First-principles data

MACE-MPA-0 (machine-learned potential) run on BeHg4S4Se (space group R3m) finished: elastic constant C44 = 12.68 GPa, isotropic Poisson ratio (VRH) = 0.398, polycrystalline longitudinal sound velocity = 3.163 km s⁻¹, transverse acoustic velocity vT in polycrystalline form = 1.303 km s⁻¹, Debye temperature from elastic wave velocities = 149.9 K
rVV10 run on TiSnPt3Se10 (titanium tin platinum selenide) (space group P3m1), under 1.5 GPa finished: mean atomic volume = 22.4 A^3/atom
PET-MAD-S 1.6 (machine-learned potential) run on RbNaBe2P2 (space group P4mm) finished: formation energy = -0.50 eV/atom
r²SCAN+rVV10 run on Ni3Sn-type Ti3In (remark: doubtful: it includes the strain energy of another functional's geometry) finished: structural energy difference relative to the Pm-3m form = -15.67 meV atom⁻¹
r2SCAN meta-GGA run on InAl2PAs2 (space group I-4m2), -2% [110] uniaxial strain finished: length of lattice vector a = 4.033 Å, c-axis length = 17.38 Å, mass density = 4.108 g/cm³, mean distance to the closest neighbouring atom = 2.453 Å, shortest In–neighbor distance in the first coordination shell = 2.600 Å, first-shell In bond distance (max.) = 2.600 Å
PBEsol+DMFT run on orthorhombic CuGeO3, -1.5% [010] uniaxial strain (remark: not the ground state) finished: largest paramagnetic-state d-shell local moment at long times = 0.858 Bohr magnetons, largest instantaneous d-shell moment m_inst = 0.938 Bohr magnetons
optB88-vdW run on NiSn4 intermetallic (space group I4/mmm), (001) biaxial strain, ε = +2.4% finished: mean atomic volume = 25.5 A^3/atom
revTPSS run on Y2ScInN4 (yttrium scandium indium nitride) (space group Pmm2) finished: mean atomic volume = 13.4 A^3/atom
GGA-PBEsol run on Zr2CoNi (space group P21/m) (remark: without LO-TO splitting) finished: highest-frequency Γ mode without LO–TO splitting = 223 cm-1
r²SCAN+rVV10 run on Te2Se (space group R3m), (0001) biaxial strain, ε = -1.2% finished: E(ε) − E(0) = 2.332 meV atom⁻¹, avg. in-plane stress (+ = tension) = -0.988 GPa
SOGGA run on Li3BN2 (space group P42/mnm), under 5 GPa finished: lowest optical phonon frequency at Γ (imaginary shown as negative) = 111.9 cm-1
HSE06 hybrid DFT run on Sr2SnS4 (strontium tin sulfide) (space group P21/m) finished: formation energy = -1.50 eV/atom
GGA-PBEsol run on pyrite-type NiAs2 finished: mean atomic volume = 15.5 A^3/atom; vs lab value: volume = 16.01 Å³/atom (diffraction)
DFT-LDA run on In2B4As3Sb3 (space group P3m1) finished: DOS within ~0.4 eV of EF = 0.127 states/eV per atom
PET-MAD-S 1.6 (machine-learned potential) run on Rh2ZnGa intermetallic (space group P4/mmm) (remark: without LO-TO splitting) finished: highest-frequency Γ mode without LO–TO splitting = 235 cm-1
r2SCAN meta-GGA run on Sc2Zn intermetallic (space group I4/mmm) finished: basal-plane ρλ = 20.43 10⁻¹⁶ Ω m², ρ0λ along c = 13.51 10⁻¹⁶ Ω m²